First-principles data

Task: estimate the DFT-PBE result for YbAu4 (I4/m, tetragonal).
Answer: V/N 19.6 A^3/atom
Measurements on it find a volume of 18.13 Å³/atom (diffraction).

Task: estimate the DFT-r2SCAN result for LiSrAlAs2 (Pmc2_1, orthorhombic).
Answer: V/N 22.1 A^3/atom

Q: What does r2SCAN+rVV10 give for CaAlGeH (R-3m, rhombohedral)?
A: The V/N is 18.6 A^3/atom.

Task: estimate the r2SCAN+rVV10 result for Cs2MgI2Br2 (I4/mmm, tetragonal).
Answer: V/N 39.2 A^3/atom

Task: estimate the r2SCAN+U result for Li3Cr2O5 (P1).
Answer: V/N 8.5 A^3/atom

Task: estimate the r2SCAN+rVV10 result for SbXeBr3 (I2_13, cubic).
Answer: V/N 39.7 A^3/atom

Q: What does DFT-PBE give for Ba3Cu2ZnAs3 (P-62m)?
A: The V/N is 26.1 A^3/atom.

Task: estimate the r2SCAN+U result for Cs5Co2O6(O2) (Immm).
Answer: V/N 25.6 A^3/atom

Q: What does r2SCAN+U+rVV10 give for VTcBr6 (R-3, rhombohedral)?
A: The V/N is 25.6 A^3/atom.

Q: What does DFT-PBE give for NaBaSb (P-62m)?
A: The V/N is 35.8 A^3/atom.

Task: estimate the r2SCAN+rVV10 result for Cs2Sn2S5 (C2/c, monoclinic).
Answer: V/N 30.7 A^3/atom

Q: What does DFT-r2SCAN give for Hf2Ni2H (Amm2, orthorhombic)?
A: The V/N is 13.0 A^3/atom.